Calculated properties

With r2SCAN, we obtain for the (110) face of TiNiCuAl (space group F-43m) (4.2 Å thick layer) a density of electronic states g(E) within roughly 0.2 eV on either side of the Fermi level of 0.573 states/eV per atom.
With SG4, we obtain for a substitutional tin impurity at the iodine site (site 3 of 4) in KAuI4O12 (space group P1) (25% Sn substitution) a calculated widest DOS gap near the Fermi level EF of 1.322 eV and a calculated HOMO-LUMO energy gap ΔEHL of 0.000 eV.
With HISS, we obtain for MgScPt (space group Pnma) a density of electronic states g(E) within roughly 0.4 eV on either side of the Fermi level of 0.434 states/eV per atom.
With r2SCAN+rVV10, we obtain for a substitutional zinc impurity at the gallium site in Mo4GaSe8 (space group F-43m) (sublattice concentration 1/4) a density of electronic states g(E) within roughly 0.4 eV on either side of the Fermi level of 0.409 states/eV per atom, a spin polarization near EF of -36.32 %, a total spin magnetic moment of the cell of 4.961 Bohr magnetons and a largest atomic spin magnetic moment of 0.279 Bohr magnetons.
With optPBE-vdW, we obtain for a neutral magnesium self-interstitial in Mg2La3Ga9 (space group C2/m) (28 atoms per supercell) a density of electronic states g(E) within roughly 0.4 eV on either side of the Fermi level of 0.348 states/eV per atom.
With r2SCAN, we obtain for a neutral copper self-interstitial in SrPtCuAs2 (space group P4/nmm) (vs. pure elements, 30 atoms/cell) an energy of formation of 1.83 eV.
Calculations on the (11-20) surface of RbMgIrCl6 (space group P312) (6.3 Å film) with HSE06 yield a γ_surf of 0.34 J m-2.
Calculations on BaCoTe2O8 (space group C2/m) with HSE06 yield a net magnetic moment μ of 0.25 Bohr magnetons per atom.
Calculations on a substitutional iron impurity at the copper site (site 2 of 2) in enargite-type copper selenophosphate (sublattice concentration 1/12) with r2SCAN yield a total spin magnetic moment of the cell of 3 Bohr magnetons and a largest atomic spin magnetic moment of 2.988 Bohr magnetons.
With BEEF-vdW, we obtain for a substitutional silver impurity at the indium site in fluorite-type AuIn2 (sublattice concentration 1/16) a density of electronic states g(E) within roughly 0.4 eV on either side of the Fermi level of 0.390 states/eV per atom.
Calculations on a substitutional aluminum impurity at the boron site in Sr2Pt6BSb (space group R-3m) (sublattice concentration 1/4) with r2SCAN+SOC (remark: doubtful: it includes the strain energy of another functional's geometry) yield a ΔE_sub of 0.60 eV.
With vdW-DF-cx, we obtain for a substitutional gold impurity at the magnesium site in MgLa2SiO6 (space group I4/m) (sublattice concentration 1/4) a total spin magnetic moment of the cell of 1 Bohr magnetons and a largest atomic spin magnetic moment of 0.478 Bohr magnetons.
With PET-OMat-S (machine-learned potential), we obtain for Ti3Co2Ru2Al (space group C2/m) a mean atomic volume of 13.6 Å3/atom.
With vdW-DF-cx, we obtain for the (100) face of Zn2NBr (space group Pna2_1) (9.3 Å thick layer) an electron affinity χ of 3.87 eV.
Calculations on Mg4ZnSn3 (space group P4/mmm) with HSE06 (remark: doubtful: it includes the strain energy of another functional's geometry) yield a formation enthalpy of -0.08 eV atom⁻¹.
Calculations on the (101) face of VCr2Mn3 (space group P4/mmm) (8.0 Å thick layer) with PBEsol yield a density of electronic states g(E) within roughly 0.2 eV on either side of the Fermi level of 1.110 states/eV per atom.
With r2SCAN, we obtain for copper germanium sulphide (space group Fdd2) a calculated band gap of 0.27 eV. Experimentally, Cu2GeS3 (Cc) has a band gap of 1.59 eV (exciton photoluminescence).
With rSCAN, we obtain for Br substituting for B in AlB2-type TiB2 (space group P6/mmm) (1 in 16) a ΔE_sub of 10.41 eV.
Calculations on a substitutional arsenic impurity at the nitrogen site (6-fold site) in SrHf3N4 (space group P6_3/mmc) (sublattice concentration 1/24) with PBEsol (remark: doubtful: two programs disagree under PBEsol) yield a ΔE_sub of 4.33 eV.
With r2SCAN+rVV10, we obtain for the (100) surface of Ni5Ga2Si (space group I4/mmm) (5.4 Å film) a work function Φ of 4.87 eV.
Calculations on Mo4Co3 (space group P6/mmm) with GAM yield a formation enthalpy of 0.16 eV atom⁻¹.
With PET-OMAD-S (machine-learned potential), we obtain for YSc4 (space group I4/m) a modulus of rigidity (Hill average) of 23.84 GPa, an E_VRH of 60.91 GPa, an elastic stiffness coefficient c11 of 72.77 GPa, an elastic stiffness coefficient c12 of 29.85 GPa, an elastic stiffness coefficient c13 of 34.60 GPa and an elastic stiffness coefficient c33 of 66.97 GPa.
With r2SCAN, we obtain for the (010) face of CdZn4Se2Te3 (space group Cm) (8.5 Å thick layer) a calculated band gap of 2.15 eV.
Calculations on Ta5Mo (space group C2/m) with HSE06 yield a calculated band gap of 0.00 eV.
With LDA, we obtain for a neutral sodium-site vacancy in CsNaHgS2 (space group C2/m) (30 atoms per supercell) (remark: doubtful: the moment doesn't fit the electron count, so bands are partly filled on this k-mesh) a total spin magnetic moment of the cell of 0.844 Bohr magnetons and a largest atomic spin magnetic moment of 0.185 Bohr magnetons.
Calculations on Ir substituting for Mn (next to 8 Mn) in Mn3Si (space group Fm-3m) (16.7% Ir) with LDA yield a density of electronic states g(E) within roughly 0.4 eV on either side of the Fermi level of 1.121 states/eV per atom, a spin polarization near EF of 3.78 %, a total spin magnetic moment of the cell of 5.71 Bohr magnetons and a largest atomic spin magnetic moment of 1.289 Bohr magnetons.
Calculations on a substitutional nitrogen impurity at the oxygen site in CdCoC2O6 (space group R-3) (sublattice concentration 1/24) with r2SCAN yield an a-axis lattice constant of 4.786 Å, a lattice constant c of 15.57 Å, an avg. dopant–NN distance of 1.329 Å and a volume change per atom of -0.175 %.
Calculations on the (11-20) face of Ta7Mo (space group R-3m) (4.6 Å thick layer) with r2SCAN (remark: doubtful) yield a density of electronic states g(E) within roughly 0.2 eV on either side of the Fermi level of 1.295 states/eV per atom.
With r2SCAN, we obtain for the (100) surface of MnFe5Ni6 (space group C2/m) (12.2 Å film) (remark: doubtful: this method may have relaxed the cell to another structure than the given one) a density of electronic states g(E) within roughly 0.2 eV on either side of the Fermi level of 0.563 states/eV per atom, a spin polarization near EF of -41.35 % and a largest atomic spin magnetic moment of 3.583 Bohr magnetons.
Calculations on CsNa2H3 (space group Immm) with SevenNet-l3i5 (machine-learned potential) yield a formation enthalpy of -0.16 eV atom⁻¹.
Calculations on a neutral zirconium self-interstitial in Zr2Sn (space group I4/mmm) (27 atoms per supercell) with r2SCAN yield a maximum host-atom displacement of 0.784 Å.
Calculations on the (100) face of Rh3CuGa4 (space group I4/mmm) (8.0 Å thick layer) with HSE06 yield a work function Φ of 4.67 eV.